Li₂CaSrH₆ (space group P4/mmm, tetragonal) was studied in PET-OMat-S (machine-learned potential), where its elastic stiffness c44 equals 47.47 GPa.
Within SevenNet-l3i5 (machine-learned potential), niobium phosphide (NbP) (space group I4₁md, tetragonal) is found to have an elastic stiffness c44 of 100.1 GPa, a νH of 0.278, an isotropic aggregate VP of 7.162 km/s, a transverse sound velocity vt of the polycrystalline aggregate of 3.970 km/s and a Debye temperature ΘD from the average sound velocity of 521.1 K. Experimentally, it has a C44 of 109 GPa (tetragonal non-centrosymmetric, single crystal, 77 K, ultrasound pulse-echo).
HfWC₂ (space group P4/mmm, tetragonal) (at the lattice parameters of HfNbC₂) was studied in MACE-MPA-0 (machine-learned potential), where its elastic stiffness c44 equals 160.5 GPa, its νH equals 0.224, its isotropic aggregate VP equals 6.091 km/s, its transverse sound velocity vt of the polycrystalline aggregate equals 3.634 km/s and its Debye temperature ΘD from the average sound velocity equals 523.4 K.
Li₂CS₃ (space group P6₃/mcm, hexagonal) was studied in MACE-MPA-0 (machine-learned potential), where its elastic stiffness c44 equals 16.89 GPa, its νH equals 0.272, its isotropic aggregate VP equals 5.719 km/s, its transverse sound velocity vt of the polycrystalline aggregate equals 3.200 km/s and its Debye temperature ΘD from the average sound velocity equals 421.1 K.
Ga₆NP₃Sb₂ (space group P3m1, trigonal) was studied in MACE-MPA-0 (machine-learned potential), where its elastic stiffness c44 equals 25.96 GPa, its νH equals 0.358, its Vickers hardness predicted by an empirical model equals 2.974 GPa, its isotropic aggregate VP equals 4.281 km/s, its transverse sound velocity vt of the polycrystalline aggregate equals 2.013 km/s and its Debye temperature ΘD from the average sound velocity equals 241.2 K.
Cd₆S₅Se (space group P3m1, trigonal) was studied in Stillinger-Weber (force field), where its elastic stiffness c44 equals 36.97 GPa, its νH equals 0.228, its isotropic aggregate VP equals 4.746 km/s, its transverse sound velocity vt of the polycrystalline aggregate equals 2.816 km/s and its Debye temperature ΘD from the average sound velocity equals 316.3 K.
RuCo2PdSi8 (space group R3m) was studied in PET-OMat-S (machine-learned potential), where its elastic stiffness c44 equals 57.21 GPa.
CaMgTi2P4 (space group P4/mmm) was studied in MACE-MPA-0 (machine-learned potential), where its elastic stiffness c44 equals 35.89 GPa, its νH equals 0.257, its isotropic aggregate VP equals 6.679 km/s, its transverse sound velocity vt of the polycrystalline aggregate equals 3.820 km/s and its Debye temperature ΘD from the average sound velocity equals 481.9 K.
Within PET-OMAD-S (machine-learned potential), YH₂Cl (space group P6/mmm, hexagonal) is found to have an elastic stiffness c44 of 4.10 GPa and a νH of 0.313.
h-boron nitride (space group P6₃/mmc, hexagonal) was studied in GFN1-xTB (tight binding), where its elastic stiffness c44 equals 0.77 GPa. In the lab, BN (P63/mmc) shows a C44 of 6.2 GPa (hexagonal, Raman spectroscopy).
Within PET-OMat-S (machine-learned potential), lithium aluminum disulfide (LiAlS₂) (space group R3m, rhombohedral) is found to have an elastic stiffness c44 of 13.32 GPa.
Within PET-OMat-S+D3(BJ) (machine-learned potential), antimony telluride (Sb₂Te₃) (space group R-3m, rhombohedral) is found to have an elastic stiffness c44 of 22.50 GPa.
HgZnSe₂ (space group P3m1, trigonal) was studied in Stillinger-Weber (force field), where its elastic stiffness c44 equals 17.43 GPa, its νH equals 0.331, its isotropic aggregate VP equals 3.574 km/s, its transverse sound velocity vt of the polycrystalline aggregate equals 1.798 km/s and its Debye temperature ΘD from the average sound velocity equals 204.5 K.
body-centered cubic tungsten was studied in WC, where its elastic stiffness c44 equals 148.6 GPa, its νH equals 0.295, its isotropic aggregate VP equals 5.234 km/s, its transverse sound velocity vt of the polycrystalline aggregate equals 2.824 km/s and its Debye temperature ΘD from the average sound velocity equals 374.1 K. When it is measured, the C44 is 152 GPa (cubic, single crystal), the Poisson's ratio is 0.28 (bcc), the longitudinal speed of sound is 5.22 km/s (ultrasonic), the transverse speed of sound is 2.86 km/s (298 K) and the Debye temperature is 310 K (approximate value).
Within SevenNet-l3i5 (machine-learned potential), YTaAg₂Cu₈ (space group R3m, rhombohedral) is found to have an elastic stiffness c44 of 32.65 GPa, a νH of 0.371, an isotropic aggregate VP of 4.329 km/s, a transverse sound velocity vt of the polycrystalline aggregate of 1.957 km/s and a Debye temperature ΘD from the average sound velocity of 270.5 K.
Within MEAM (force field), CrCo3 (space group R-3m) is found to have an elastic stiffness c44 of 55.34 GPa, a νH of 0.356, an isotropic aggregate VP of 5.875 km/s, a transverse sound velocity vt of the polycrystalline aggregate of 2.779 km/s and a Debye temperature ΘD from the average sound velocity of 416.0 K.
Within MACE-MPA-0 (machine-learned potential), GaTaC2 (space group R3m) is found to have an elastic stiffness c44 of 46.89 GPa, a νH of 0.331, an isotropic aggregate VP of 5.193 km/s, a transverse sound velocity vt of the polycrystalline aggregate of 2.609 km/s and a Debye temperature ΘD from the average sound velocity of 366.4 K.
Within MACE-MPA-0 (machine-learned potential), Mg₄As₂Se (space group P4/mmm, tetragonal) is found to have an elastic stiffness c44 of 25.07 GPa.
Within PET-OMAD-S (machine-learned potential), BaSrHgSb2 (space group P3m1) is found to have an elastic stiffness c44 of 19.81 GPa.
Within PET-OMat-S (machine-learned potential), Ti3HfCN3 (space group R3m) is found to have an elastic stiffness c44 of 169.6 GPa.
LaZn (space group Pm-3m, cubic) was studied in DFT-r2SCAN, where its elastic stiffness c44 equals 35.67 GPa, its νH equals 0.272, its isotropic aggregate VP equals 3.636 km/s, its transverse sound velocity vt of the polycrystalline aggregate equals 2.034 km/s and its Debye temperature ΘD from the average sound velocity equals 226.2 K.
Cu2HgBr4 (space group I-42m) was studied in PET-OMAD-S (machine-learned potential), where its elastic stiffness c44 equals 7.48 GPa, its νH equals 0.339, its isotropic aggregate VP equals 2.097 km/s, its transverse sound velocity vt of the polycrystalline aggregate equals 1.036 km/s and its Debye temperature ΘD from the average sound velocity equals 116.0 K.
wurtzite aluminum nitride (space group P6₃mc, hexagonal) was studied in MACE-MPA-0 (machine-learned potential), where its elastic stiffness c44 equals 101.4 GPa. Experiment gives it a C44 of 120 GPa (wurtzite, 300 K).
Within SevenNet-0 (machine-learned potential), InGa3Al2Sb6 (space group P3m1) is found to have an elastic stiffness c44 of 14.24 GPa, a νH of 0.341, a Vickers hardness predicted by an empirical model of 2.278 GPa, an isotropic aggregate VP of 3.563 km/s, a transverse sound velocity vt of the polycrystalline aggregate of 1.752 km/s and a Debye temperature ΘD from the average sound velocity of 186.0 K.
FePtNi₆ (space group P4/mmm, tetragonal) was studied in SevenNet-0 (machine-learned potential), where its elastic stiffness c44 equals 91.60 GPa, its νH equals 0.376, its isotropic aggregate VP equals 5.152 km/s, its transverse sound velocity vt of the polycrystalline aggregate equals 2.300 km/s and its Debye temperature ΘD from the average sound velocity equals 341.9 K.
hexagonal close-packed platinum was studied in MEAM (force field), where its elastic stiffness c44 equals 67.00 GPa, its νH equals 0.380, its isotropic aggregate VP equals 4.245 km/s, its transverse sound velocity vt of the polycrystalline aggregate equals 1.869 km/s and its Debye temperature ΘD from the average sound velocity equals 254.4 K. As measured, Pt (Fm-3m) has a Poisson's ratio of 0.387 (polycrystal, 291 K, pure, cast), a longitudinal speed of sound of 3.96 km/s (polycrystal, 293 K), a transverse speed of sound of 1730 m/s (293 K) and a Debye temperature of 229 K (calorimetric, low-temperature limit).
LiLa₂ZnGa₂ (space group P-6m2, hexagonal) was studied in MACE-MPA-0 (machine-learned potential) (remark: doubtful: it relaxed to a cell whose proportions differ from the given one's by over 8%), where its elastic stiffness c44 equals 27.64 GPa, its νH equals 0.242, its isotropic aggregate VP equals 3.747 km/s, its transverse sound velocity vt of the polycrystalline aggregate equals 2.187 km/s and its Debye temperature ΘD from the average sound velocity equals 252.5 K.
Within PET-OMat-S (machine-learned potential), W₃Co₃Ge₂Si (space group P-62m, hexagonal) is found to have an elastic stiffness c44 of 125.1 GPa, a νH of 0.300, an isotropic aggregate VP of 5.496 km/s, a transverse sound velocity vt of the polycrystalline aggregate of 2.935 km/s and a Debye temperature ΘD from the average sound velocity of 412.6 K.
Within PBE+D3(BJ), Rb₂Cs₂PI (space group R-3m, rhombohedral) is found to have an elastic stiffness c44 of 4.08 GPa, a νH of 0.332, an isotropic aggregate VP of 2.038 km/s, a transverse sound velocity vt of the polycrystalline aggregate of 1.021 km/s and a Debye temperature ΘD from the average sound velocity of 90.85 K.
MgSnO3 (space group R32) (on the lattice of CdSnO3) was studied in SevenNet-l3i5 (machine-learned potential), where its elastic stiffness c44 equals 37.90 GPa, its νH equals 0.254, its isotropic aggregate VP equals 5.272 km/s, its transverse sound velocity vt of the polycrystalline aggregate equals 3.029 km/s and its Debye temperature ΘD from the average sound velocity equals 420.3 K.
InGaN₂ (space group P4/mmm, tetragonal) was studied in revPBE, where its elastic stiffness c44 equals 133.8 GPa.
HgZnTe₂ (space group R3m, rhombohedral) (at the lattice parameters of CdZnTe₂) was studied in PET-MAD-S 1.6 (machine-learned potential), where its elastic stiffness c44 equals 16.11 GPa, its νH equals 0.322, its isotropic aggregate VP equals 3.134 km/s, its transverse sound velocity vt of the polycrystalline aggregate equals 1.606 km/s and its Debye temperature ΘD from the average sound velocity equals 169.1 K.